Simulation summary

Within PET-OMat-S (machine-learned potential), Sn4SiGe5 (Cm) (remark: without LO-TO splitting) is found to have a top zone-centre optical mode of 346 cm^-1.
Within hybrid DFT (HSE06), Ni2SiO4 (nickel(II) orthosilicate) (Fd-3m) ((110) in-plane biaxial strain of +1.6%, no out-of-plane cell relaxation) (remark: without LO-TO splitting) is found to have a top zone-centre optical mode of 816 cm^-1. As measured, unstrained Ni2SiO4 (Fd-3m) has a highest zone-centre phonon of 848 cm⁻¹ (Raman).
Within DFT-PBEsol, YPtAg (Cmcm) (remark: without LO-TO splitting) is found to have a top zone-centre optical mode of 183 cm^-1.
GaBP2 (P-4m2) (+1% uniaxial strain along [001]) was studied in DFT (r2SCAN) (remark: without LO-TO splitting), where its top zone-centre optical mode equals 680 cm^-1.
Mo2Ti3Mn (R-3m) (in the Ta2Ti3Mn lattice) was studied in DFT (r2SCAN) (remark: without LO-TO splitting), where its top zone-centre optical mode equals 391 cm^-1.
Cu3In4 (Cmmm) was studied in PET-OMAD-S (machine-learned potential) (remark: without LO-TO splitting), where its top zone-centre optical mode equals 174 cm^-1.
Within DFT-PBEsol, Ba3LaO4 (C2/m) (-3% equibiaxial strain in (001)) (remark: without LO-TO splitting) is found to have a top zone-centre optical mode of 385 cm^-1.
Li2Zn3 (P-3m1) was studied in PET-MAD-S 1.6 (machine-learned potential) (remark: without LO-TO splitting), where its top zone-centre optical mode equals 431 cm^-1.
Within DFT (r2SCAN), CaMgZn2Al (I-4m2) ((001) in-plane biaxial strain of +1.5%, no out-of-plane cell relaxation) (remark: without LO-TO splitting) is found to have a top zone-centre optical mode of 257 cm^-1.
Within DFT-PBEsol, PbCdSn2Se4 (P2/m) (ε_[100] = +0.75%, uniaxial) (remark: without LO-TO splitting) is found to have a top zone-centre optical mode of 152 cm^-1.
MgHfO3 (R-3) was studied in r²SCAN+D3(BJ) (remark: without LO-TO splitting), where its top zone-centre optical mode equals 682 cm^-1.
MgHgZn2Se4 (P3m1) was studied in DFT-PBEsol (remark: without LO-TO splitting), where its top zone-centre optical mode equals 306 cm^-1.